DFT results

| Compound | Symmetry | Case | Method | Result | expt. |
|---|---|---|---|---|---|
| titanium tantalum telluride (TiTaTe4) | P-3m1 | - | r²SCAN+rVV10 | V/N 27 A^3/atom | - |
| Ga2BiSb | I-42d | - | optB86b-vdW | theoretical density 6.32 g/cm³; decomposition energy ΔEd (compound minus competing phases) 29 meV/atom; DOS at the Fermi level 0.04 per eV per atom | - |
| Nb3Al2 intermetallic | P4/mbm | (101) surface | r2SCAN | WF 3.9 eV | - |
| potassium superoxide | Immm | - | r²SCAN, under hydrostatic pressure | bulk modulus B under hydrostatic conditions 26.9 GPa | - |
| C16H12N2ClF | P-1 | - | G0W0 with the Bethe-Salpeter equation (from r²SCAN) | calculated Eg^opt (G0W0+BSE) 3.03 eV; G0W0-BSE energy of the first direct exciton 3.03 eV; calculated excitonic binding energy entering the optical bandgap 1.06 eV; lowest singlet exciton binding energy based on G0W0 quasiparticle energies 1.06 eV | - |
| BeAl2SiN4 | Pc | - | derived from diffusion Monte Carlo on cohesion (with LDA's fixed nodes) and from the RPA on formation and cohesion (on r²SCAN's orbitals) | amount by which the random phase approximation underestimates the cohesive energy 0.22 eV per atom | - |
| magnesium vanadium oxide (MgV4O10) | P-1 | - | r²SCAN+U | heat of formation -2.5 eV per atom | - |
| Fe7Ni3 | C2/m | no spin | r2SCAN | theoretical density 9.36 g/cm³; cohesive energy per atom 4.05 eV per atom; DOS at the Fermi level 1.627 per eV per atom | - |
| silver antimonate | C2/m | - | r2SCAN | total magnetic moment per atom 0.0 μ_B/atom | - |
| SrCaGe | F-43m | - | r2SCAN | total magnetic moment per atom 0.0 μ_B/atom | - |
| half-Heusler MgPtSb | F-43m | (110) surface | r2SCAN | specific surface energy 1.0 J m-2 | - |
| FeNi4 intermetallic | I4/m | - | r2SCAN | V/N 11 A^3/atom | - |
| BeZnSi2P4 | I-4 | - | r2SCAN | theoretical density 2.97 g/cm³; decomposition energy ΔEd (compound minus competing phases) 10 meV/atom; cohesive energy per atom 3.94 eV per atom | - |
| V6NiGa intermetallic | Pm-3 | - | r2SCAN | V/N 13 A^3/atom | - |
| indium vanadium oxide (InVO3) | Pnma | - | G₀W₀@HSE06 | G0W0/HSE06 lowest spin-allowed direct bandgap 2.35 eV; splitting between majority- and minority-spin conduction band edges in HSE06-based G0W0 0.00 eV; QP energy gap Eg from HSE06-based G0W0 2.21 eV; VBM spin splitting (G0W0, HSE06 starting point) 0.00 eV | - |
| manganese ruthenium silicide (MnRu3Si8) | C2/m | double counting: fixed, kelvin: 600 | r²SCAN+DMFT at 600 K with a fixed double counting, paramagnetic | DMFT bandgap Eg in the PM phase 0.0 eV | - |
| Cu3Ti-type Cu3Sn | - | - | r2SCAN | heat of formation 0.0 eV per atom | formation enthalpy = -32.8 kJ/mol, or -0.085 eV/atom (orthorhombic Cu3Ti type) |
| ordered ZnTe0.2S0.8 | I-4m2 | - | HSE06 | calculated bandgap energy 2.0 eV | - |
| vivianite (Fe3(PO4)2·8H2O) | - | - | r²SCAN+U+rVV10 | compression modulus 50 GPa | - |
| Ba2CaI6 | P21/c | - | r2SCAN | heat of formation -2.0 eV per atom | - |
| Tl2Sr2O5 | Ima2 | - | r2SCAN | heat of formation -1.8 eV per atom | - |
| SiBr2Cl2 | P21/c | - | DD-RSH-CAM with spin-orbit coupling | calculated lowest direct band-to-band transition energy minus band gap in DD-RSH-CAM 0.00 eV | - |
| BGGSe | P1 | - | HSE06 | calculated bandgap energy 2.9 eV | BaGa2GeSe6 (alloy, R3): band gap = 2.22 eV |
| magnesium manganese sulfide (Mg3MnS4) | P-43m | - | HSE06 | calculated direct gap Eg^dir 3.99 eV; theoretical density 2.35 g/cm³; decomposition energy ΔEd (compound minus competing phases) 22 meV/atom | - |